## NH6AsO4 in I-42d
r²SCAN0 results
calculated E_g (direct): 7.66 eV

## Ti4AlN3 in P63/mmc
HSE06 results
bulk modulus B: 223 GPa
expt.: bulk modulus 216 GPa (powder, synchrotron X-ray diffraction in a diamond anvil cell to 55 GPa)

## L12 Ni3Fe
AM05 results
cell parameter a: 3.486 Å
expt.: a = 3.55 Å (cP4)

## pyrite-type RhSe2
revPBE results
calculated energy band gap: 0.00 eV
expt.: RhSe2 (phase not stated): optical gap 0.6 eV (300 K, direct)